With HISS, we obtain for Hf5Al (Cmmm) a volume of 21 Å3/atom.
Calculations on Ti3Si (Cmcm) with optB88-vdW yield a volume of 15 Å3/atom.
With DFT-r2SCAN, we obtain for CsRbV2As4 (F-43m) a volume of 36 Å3/atom.
Calculations on Cs4Sr4P2BiAs (I4mm) with mBEEF yield a volume of 43 Å3/atom.
With DFT-HSE06, we obtain for TiMo3 (Fm-3m) a volume of 15 Å3/atom.
With DFT-HSE06, we obtain for TiWSi2C4 (P3m1) a volume of 12 Å3/atom.
Calculations on Au3Cu (P4/mmm) with TPSS yield a volume of 16 Å3/atom. In the lab, Au3Cu (Pm-3m) shows a volume of 15.58 Å³/atom (diffraction).
With DFT-r2SCAN, we obtain for Cu3Ni3Sn2 (Fmmm) (+1.5% biaxial strain in the (100) plane) a volume of 13 Å3/atom.
With BEEF-vdW, we obtain for MgGa2GeN4 (I-42m) (uniaxial strain ε = -0.5% along [001]) a volume of 12 Å3/atom.
With DFT-PBEsol, we obtain for Co2Sn3Pb (Fmm2) (at a pressure of 6 GPa) a volume of 17 Å3/atom.
Calculations on K2HgSiSe4 (I-42m) (uniaxial strain ε = +2.4% along [001]) with DFT-r2SCAN yield a volume of 28 Å3/atom.
With DFT (LDA), we obtain for AlB2N3 (P3m1) (biaxially strained by -1% in the (11-20) plane) a volume of 7 Å3/atom.
With SCAN+rVV10, we obtain for LiSiNO (R3m) a volume of 9 Å3/atom.
With DFT-PBEsol, we obtain for CsH2P (Cm) a volume of 21 Å3/atom.
With DFT-r2SCAN, we obtain for Nb8Ni3Ru (C2/m) (biaxially strained by -2% in the (001) plane) a volume of 15 Å3/atom.
Calculations on gallium monosulfide (C2/m) with r²SCAN+D3(BJ) yield a volume of 22 Å3/atom. Experiment gives GaS (P63/mmc) a volume of 21.57 Å³/atom (diffraction).
With SCAN+rVV10, we obtain for NbV2Mo (F-43m) a volume of 15 Å3/atom.
Calculations on Sc2InN3 (Cmcm) with PET-OMat-S (machine-learned potential) yield a volume of 12 Å3/atom.
With DFT-PBEsol, we obtain for Mg4ZnO5 (Immm) (at 8 GPa) a volume of 9 Å3/atom.
Calculations on VMoSi3Ge (Cm) (biaxially strained by +1.5% in the (100) plane) with DFT (LDA) yield a volume of 13 Å3/atom.
With DFT-r2SCAN, we obtain for Sr5Mg (P-62m) a volume of 49 Å3/atom.
With Stillinger-Weber (force field), we obtain for ZnHg2SeTe2 (P3m1) a volume of 30 Å3/atom.
With DFT-PBEsol, we obtain for WNi4 (I4/m) (uniaxial strain ε = +2% along [100]) a volume of 11 Å3/atom. Experiment gives unstrained WNi4 (I4/m) a volume of 11.67 Å³/atom (diffraction).
Calculations on Sr2Cu2InSi (P4mm) with optB86b-vdW yield a volume of 24 Å3/atom.